Ge2S3Se [P3m1]
functional: PBE+D3(BJ)
formation energy: -0.31 eV per atom

Ba₂CuTeO₆ [#139]
functional: PBE
total magnetic moment per atom: 0.10 μB/atom

HfAuGa [#187]
functional: PBE
cell volume per atom: 18.3 Å3/atom

Hf₄CO₃ [#47]
functional: MACE-MPA-0 (machine-learned potential)
formation energy: -2.07 eV per atom

YbMn₂Sb₂ [#164]
functional: PET-OMat-S (machine-learned potential)
formation energy: -0.21 eV per atom

Ga₂AlAs₃ [#156], +2.4% biaxial strain parallel to (0001)
functional: PBEsol
E_strained − E_unstrained: 12.36 meV per atom
average in-plane normal stress (+ tensile, − compressive): 3.578 GPa

CsBa₂AsCl₂ [#187], uniaxial strain ε = +1.5% along [11-20]
functional: HSE06@PBE
calculated E_gap: 1.63 eV

CuS [#225]
functional: PBEsol
formation energy: -0.16 eV per atom
experiment: CuS (covellite, P63/mmc): formation enthalpy = -0.275 eV/atom (298.15 K)

BiSb3S6, sheet
functional: HSE06
remark: doubtful
E_vac − E_CBM: 3.66 eV

RuIrO4 [P21/c], -3% biaxial strain in the (001) plane
functional: r2SCAN
calculated E_gap: 0.00 eV

GeO2 [I41/amd]
functional: PBE0
calculated E_gap: 4.99 eV
experiment: GeO2 (rutile, P42/mnm): band gap = 4.68 eV

ordered Ta₀.₅Nb₀.₅O₂ [#113], sheared by +2.25% between the [001] and [100] axes
functional: MACE-MPA-0 (machine-learned potential)
E_strained − E_unstrained: 1.331 meV per atom
τ_shear: 1.560 GPa

alpha-AgF2 [Pbca], +2% biaxial strain in the (001) plane
functional: optB88-vdW
cell volume per atom: 14.3 Å3/atom
experiment: unstrained AgF2 (Pbca): volume = 13.80 Å³/atom (diffraction)

ordered Ge₀.₅Si₀.₅O₂ [#65], uniaxial strain ε = +2% along [100]
functional: PBEsol
E_strained − E_unstrained: 4.692 meV per atom
σ (uniaxial, tension positive): 9.015 GPa

Mo2C [Fd-3m], on the lattice of Ti2C
functional: PBEsol
average nearest-neighbour interatomic distance: 2.138 Å
⟨dNN⟩ (Mo site, 3-fold coordination): 2.138 Å

ordered Ba₀.₇₅Sr₀.₂₅MoO₄ [#1], +1.5% biaxial strain parallel to (010)
functional: PBEsol
remark: doubtful
average electron effective mass: 2.36 m_0